Computed values

GeSb$_3$Zr$_2$ (P-4m2, #115) was studied in r2SCAN meta-GGA, where its formation energy from the elements equals -0.65 eV/atom.

rock salt NaCl was studied in r2SCAN meta-GGA (remark: without LO-TO splitting), where its highest Γ-point phonon frequency equals 171 1/cm. As measured, NaCl (Fm-3m) has a highest zone-centre phonon of 164 cm⁻¹ (film, far-infrared transmission).

Within r2SCAN meta-GGA, orthorhombic lanthanum yttrium oxide (Pnma, #62) is found to have an ε$_∞$ of 4.25, a lowest zone-center optical phonon frequency of 64 1/cm, a wavenumber of the highest vibrational mode at the Brillouin zone center with TO–LO splitting of 612 1/cm and a mean polar phonon frequency of 88 1/cm.

Ag$_3$RbS$_2$ (P-3m1, #164) was studied in r2SCAN+rVV10, where its volume equals 26.9 Å³ per atom. When Ag3RbS2 (C2/m) is measured, the volume is 23.08 Å³/atom (diffraction).